Simulation summary

RbVOBr4 (space group C2), neutral O vacancy, 28-atom cell by r2SCAN+D3(BJ)-ATM → theoretical largest eigenvalue gap in the neighborhood of the Fermi level 0.382 eV, theoretical HOMO-LUMO gap 0.323 eV
CaTa4O11 (space group P6322), P substituting for O (site 3 of 3), 1 in 22 by r²SCAN → theoretical largest eigenvalue gap in the neighborhood of the Fermi level 1.355 eV, theoretical HOMO-LUMO gap 1.355 eV [observed: undoped CaTa4O11 (P6322): band gap 4.5 eV (optical transmission)]
Ag$_{2}$FeSiS$_{4}$ (space group Pc, #7), Bi substitutional on Si, 1 in every 4 substituted by HSE → theoretical largest eigenvalue gap in the neighborhood of the Fermi level 1.066 eV, theoretical HOMO-LUMO gap 0.872 eV, net spin magnetisation per cell 17 Bohr magnetons, maximum spin magnetic moment on a single atom 3.674 Bohr magnetons
gamma-InSe, Ni substitutional on In (site 2 of 2), 1 in every 14 substituted by r²SCAN (remark: doubtful: the moment doesn't fit the electron count, so bands are partly filled on this k-mesh) → theoretical largest eigenvalue gap in the neighborhood of the Fermi level 0.212 eV, theoretical HOMO-LUMO gap 0.000 eV [observed: undoped InSe (γ, R3m): band gap 1.25 eV (single crystal, 298 K, PL peak energy, exfoliated multilayer flake about 20 nm thick, photoluminescence)]
Zn4SSeTe2 (space group R3m), I substituting for Se (site 2 of 2), 1 in 6 by HSE → theoretical largest eigenvalue gap in the neighborhood of the Fermi level 1.106 eV, theoretical HOMO-LUMO gap 0.000 eV
MgZn3W4O16 (space group P2) by HSE → theoretical largest eigenvalue gap in the neighborhood of the Fermi level 4.590 eV, theoretical HOMO-LUMO gap 4.590 eV
MgZn$_{2}$S$_{3}$ (space group Cmc2$_{1}$, #36) by GGA-PBEsol → theoretical largest eigenvalue gap in the neighborhood of the Fermi level 2.568 eV, theoretical HOMO-LUMO gap 2.568 eV
Cd$_{2}$HgZn$_{3}$S$_{6}$ (space group Pm, #6) by BEEF-vdW → theoretical largest eigenvalue gap in the neighborhood of the Fermi level 1.075 eV, theoretical HOMO-LUMO gap 1.075 eV
Ca$_{2}$LuSbO$_{6}$ (space group R$\bar{3}$, #148), neutral Ca vacancy, 40-atom supercell by HSE → theoretical largest eigenvalue gap in the neighborhood of the Fermi level 4.603 eV, theoretical HOMO-LUMO gap 0.000 eV, net spin magnetisation per cell 2 Bohr magnetons, maximum spin magnetic moment on a single atom 0.357 Bohr magnetons
thortveitite-type Sc$_{2}$Ge$_{2}$O$_{7}$ (space group C2/m, #12), Ag substitutional on Sc, doped with 25% silver by r2SCANh → theoretical largest eigenvalue gap in the neighborhood of the Fermi level 3.317 eV, theoretical HOMO-LUMO gap 1.112 eV
K2PtCl6-type Rb$_{2}$ZrCl$_{6}$, neutral Zr vacancy, 36-atom supercell by DD-r2SCANH → theoretical largest eigenvalue gap in the neighborhood of the Fermi level 2.759 eV, net spin magnetisation per cell 4 Bohr magnetons, maximum spin magnetic moment on a single atom 0.518 Bohr magnetons
Bi$_{4}$As$_{2}$S$_{3}$ (space group P$\bar{3}$m1, #164), neutral As on the Bi site (3-fold site), 36-atom supercell by LDA → theoretical largest eigenvalue gap in the neighborhood of the Fermi level 0.481 eV, theoretical HOMO-LUMO gap 0.481 eV
MgCd$_{5}$S$_{2}$Te$_{4}$ (space group Cm, #8) by SCAN+rVV10 → theoretical largest eigenvalue gap in the neighborhood of the Fermi level 0.707 eV, theoretical HOMO-LUMO gap 0.707 eV
SrPdPt$_{2}$O$_{6}$ (space group Cmmm, #65) by r²SCAN → theoretical largest eigenvalue gap in the neighborhood of the Fermi level 0.315 eV, theoretical HOMO-LUMO gap 0.315 eV
CaGa$_{2}$As$_{2}$O$_{7}$ (space group R32, #155), S substitutional on O (2-fold site), doped with 4.76% sulfur by HSE → theoretical largest eigenvalue gap in the neighborhood of the Fermi level 4.600 eV, theoretical HOMO-LUMO gap 4.600 eV
In$_{6}$GaAlN$_{8}$ (space group Pm, #6), neutral N vacancy (site 1 of 8), 32-atom supercell by HSE → theoretical largest eigenvalue gap in the neighborhood of the Fermi level 1.567 eV, theoretical HOMO-LUMO gap 0.000 eV
InGaO$_{3}$ II, Mo substitutional on In, 1 in every 6 substituted by HSE12s → theoretical largest eigenvalue gap in the neighborhood of the Fermi level 1.893 eV, theoretical HOMO-LUMO gap 1.288 eV, net spin magnetisation per cell 3 Bohr magnetons, maximum spin magnetic moment on a single atom 2.608 Bohr magnetons [observed: undoped InGaO3 (β-Ga2O3 type, C2/m): band gap 3.3 eV (approximate)]
YbBO3 (space group R-3c), Al substituting for B, 1 in 8 by DSH (remark: 4f levels left out) → theoretical largest eigenvalue gap in the neighborhood of the Fermi level 8.502 eV, theoretical HOMO-LUMO gap 8.502 eV
roquesite (CuInS$_{2}$), Cl substitutional on S, 1 in every 16 substituted by r²SCAN → theoretical largest eigenvalue gap in the neighborhood of the Fermi level 0.243 eV, theoretical HOMO-LUMO gap 0.000 eV [observed: undoped CuInS2 (tetragonal, I-42d): band gap 1.5 eV (direct)]
BaAl4S7 (space group Pmn21) by GGA-PBEsol → theoretical largest eigenvalue gap in the neighborhood of the Fermi level 2.846 eV, theoretical HOMO-LUMO gap 2.846 eV
Ba2RuAlO6 (space group Fm-3m), neutral Ba vacancy, 30-atom cell by HSE (remark: not the ground state) → theoretical largest eigenvalue gap in the neighborhood of the Fermi level 0.685 eV, theoretical HOMO-LUMO gap 0.000 eV, net spin magnetisation per cell 7 Bohr magnetons, maximum spin magnetic moment on a single atom 1.899 Bohr magnetons
α-KB$_{3}$H$_{8}$ by GW (G0W0 from HSE06) → theoretical largest eigenvalue gap in the neighborhood of the Fermi level 9.171 eV, theoretical HOMO-LUMO gap 9.171 eV
clinopyroxene MgGeO$_{3}$ (space group C2/c, #15), Ag substitutional on Mg (site 1 of 2), 1 in every 8 substituted by HSE (remark: doubtful) → theoretical largest eigenvalue gap in the neighborhood of the Fermi level 1.823 eV [observed: undoped MgGeO3 (Pbca): optical gap 5.68 eV (polycrystal, 295 K, diffuse reflectance)]
Sc$_{2}$InN$_{3}$ (space group P4/mmm, #123), Se substitutional on N (next to 1 In and 5 Sc), 1 in every 24 substituted by HSE → theoretical largest eigenvalue gap in the neighborhood of the Fermi level 0.982 eV, theoretical HOMO-LUMO gap 0.000 eV
orthorhombic LaGaO3 (space group Pnma), Se substituting for O (site 2 of 2), 1 in 24 by HISS (remark: doubtful: the cells may differ in a second way, such as a distortion that only some of them made, so their differences needn't come from the stated change) → theoretical largest eigenvalue gap in the neighborhood of the Fermi level 5.089 eV, theoretical HOMO-LUMO gap 5.089 eV [observed: undoped LaGaO3 (Pnma): band gap 4.4 eV]
Zn2SSe (space group Pm) by LDA → theoretical largest eigenvalue gap in the neighborhood of the Fermi level 1.321 eV, theoretical HOMO-LUMO gap 1.321 eV
Ag2AlAsS4 (space group P1) by GW (G0W0 from r2SCAN) → theoretical largest eigenvalue gap in the neighborhood of the Fermi level 1.938 eV, theoretical HOMO-LUMO gap 1.938 eV
Na$_{2}$CdGeSe$_{4}$ (space group I$\bar{4}$, #82) by HSE → theoretical largest eigenvalue gap in the neighborhood of the Fermi level 2.526 eV, theoretical HOMO-LUMO gap 2.526 eV
InAlBP3 (space group P3m1) by HSE → theoretical largest eigenvalue gap in the neighborhood of the Fermi level 1.070 eV, theoretical HOMO-LUMO gap 1.070 eV
ordered CdSe$_{0.625}$Te$_{0.375}$ (space group Pm, #6) by HSE → theoretical largest eigenvalue gap in the neighborhood of the Fermi level 1.144 eV, theoretical HOMO-LUMO gap 1.144 eV
zircon-type LuVO$_{4}$, P substitutional on O, doped with 12.5% phosphorus by DD-r2SCANH → theoretical largest eigenvalue gap in the neighborhood of the Fermi level 2.495 eV, theoretical HOMO-LUMO gap 2.495 eV, net spin magnetisation per cell 1 Bohr magnetons, maximum spin magnetic moment on a single atom 0.427 Bohr magnetons [observed: undoped LuVO4 (I41/amd): band gap 3.8 eV (single crystal)]
ZrSnS$_{3}$Se (space group Imm2, #44), neutral S on the Se site, 24-atom supercell by r2SCAN0 → theoretical largest eigenvalue gap in the neighborhood of the Fermi level 1.642 eV, theoretical HOMO-LUMO gap 1.642 eV